First-principles data

When B incorporated on the C sublattice (site 3 of 3) in rhombohedral TiHf4C5 (space group R-3m) (5% B) is calculated with PBEsol, the average DOS within approximately ±0.4 eV of the Fermi level is 0.171 states/eV per atom. We ran PBE on the (10-11) facet of mitrofanovite Pt3Te4 (10.3 Å film) and found that its average DOS within approximately ±0.2 eV of the Fermi level is 0.526 states/eV per atom. We ran BLYP on the (001) facet of rock-salt ScP (10.6 Å film) and found that its average DOS within approximately ±0.2 eV of the Fermi level is 0.112 states/eV per atom. When a neutral Al vacancy (next to 1 As and 3 P) in trigonal Al2PAs (space group P3m1) (36-atom cell) is calculated with HSEsol (remark: doubtful), the total spin moment per cell is 3 μ_B. When a two-dimensional (2D) nanosheet of trigonal GaInSe2 (space group P-3m1) (3 layers) is calculated with HSE06@PBE, the calculated band gap is 1.46 eV. We ran WC on the (010) facet of monoclinic CSi7 (space group Cm) (7.3 Å film) and found that its work function is 4.90 eV. When BaSrTiPbO6 (space group Cm) is calculated with PBEsol, the enthalpy of formation is -2.47 eV per atom. When Sb substituting for Si in 3C-SiC (space group F-43m) (1 in 16) is calculated with SevenNet-l3i5 (machine-learned potential), the substitution energy E_sub is 3.09 eV. We ran PBE on the (010) surface of beta-RuP4 (space group P-1) (13.2 Å film) and found that its electron affinity (EA) is 5.02 eV. When kieserite-type MgH2SeO5 is calculated with HSE06@PBE, the calculated largest energy gap near the Fermi level is 5.420 eV and the calculated energy of the lowest unoccupied state relative to the highest occupied state is 5.420 eV. When the (11-20) surface of HfVN2 (space group P-6m2) (4.4 Å film) is calculated with PBE (remark: doubtful: it includes the strain energy of another functional's geometry), the surface formation energy is 2.15 J m-2. We ran LDA on rhombohedral PbGeCSi (space group R3m) and found that its average DOS within approximately ±0.4 eV of the Fermi level is 0.104 states/eV per atom. When orthorhombic Sn3SiO8 (space group Immm) is calculated with LDA, the unit-cell edge length a is 6.138 angstrom, the lattice constant b is 6.515 angstrom, the unit cell dimension c is 6.499 angstrom, the mass density is 6.545 g cm⁻³, the average nearest-neighbor distance ⟨d_NN⟩ is 1.891 angstrom and the average nearest-neighbor distance around Si (CN = 6) is 1.831 angstrom. We ran PBE+D3(BJ) on a neutral S vacancy (next to 3 Mo) in MoWS4 (space group P-6m2) (24-atom cell) and found that its mean outward relaxation of the nearest neighbours around the defect is -0.026 angstrom and its maximum host-atom displacement Δr_max is 0.038 angstrom. We ran SevenNet-l3i5+D3(BJ) (machine-learned potential) on monoclinic Bi2Sb2Se3TeS2 (space group Cm) and found that its enthalpy of formation is -0.35 eV per atom. We ran HSE06 on InMnO3 (space group P63/mmc) (remark: not the ground state) and found that its largest local spin magnetic moment μ_spin is 3.308 μ_B. Experiment gives InMnO3 (hexagonal manganite, P63cm) an ordered moment of 3.25 μB (for Mn, 1.5 K, neutron powder diffraction). We ran HSE06@PBE on the (11-20) facet of 2H-GaP (5.8 Å film) and found that its calculated band gap is 1.82 eV. As measured, GaP (P63mc) has a band gap of 2.19 eV (nanostructure, film, 10 K, photoluminescence excitation). We ran PBE+D3(BJ) on Pb substituting for Ga (next to 1 Ga and 3 S) in InGaSSe (space group P3m1) (1 in 8) and found that its substitution energy E_sub is 1.46 eV. When VCr2Ta3C6 (space group P3) is calculated with PBE, the calculated band gap is 0.00 eV. We ran LDA on a neutral Ti vacancy in MoSi2-type ZnTi2 (27-atom cell) and found that its average DOS within approximately ±0.4 eV of the Fermi level is 0.990 states/eV per atom. When monoclinic TiZrH4 (space group C2/m) is calculated with WC (remark: doubtful: the average over energy may be far from the value at the Fermi level itself, and can even change the other way), the average DOS within approximately ±0.4 eV of the Fermi level is 0.361 states/eV per atom. We ran WC on the (11-20) surface of MgPb (space group R-3m) (8.9 Å film) and found that its DOS at the Fermi level is 0.532 states/eV per atom. When the (11-20) facet of rhombohedral AlScN2 (space group R3m) (11.5 Å film) is calculated with r2SCAN, the electron affinity (EA) is 1.93 eV. We ran AM05 on a neutral native O interstitial in rutile-type RuO2 (24-atom cell, Ru-rich) (remark: doubtful: it includes the strain energy of another functional's geometry) and found that its energy of formation is 4.48 eV. We ran PBE on orthorhombic TiHfGe2 (space group Amm2) and found that its average DOS within approximately ±0.2 eV of the Fermi level is 0.464 states/eV per atom and its Fermi velocity averaged over the Fermi surface is 4.107 10⁵ m/s. When the (10-10) facet of trigonal Ti3CN2 (space group P-3m1) (5.2 Å film) is calculated with PBEsol, the work function is 3.52 eV. When the (10-10) facet of trigonal Al6As5P (space group P31m) (18.1 Å film) is calculated with LDA, the calculated lowest direct band-gap energy E_dir is 1.596 eV. We ran PBE on the (110) facet of B2 FeCo (space group Pm-3m) (8.0 Å film) and found that its work function is 4.66 eV. We ran PBEsol on the (11-20) facet of trigonal SnPb2Se3 (space group P-3m1) (8.6 Å film) and found that its ionisation energy is 4.47 eV. We ran revPBE on RuIr (space group R-3m) and found that its average DOS within approximately ±0.2 eV of the Fermi level is 0.934 states/eV per atom and its Fermi velocity averaged over the Fermi surface is 6.783 10⁵ m/s. When the (11-20) surface of Pb3SSe2 (space group P-3m1) (4.3 Å film) is calculated with PBE, the calculated band gap is 1.64 eV. We ran PBE on trigonal Si5C3 (space group P3m1) and found that its average DOS within approximately ±0.4 eV of the Fermi level is 0.178 states/eV per atom.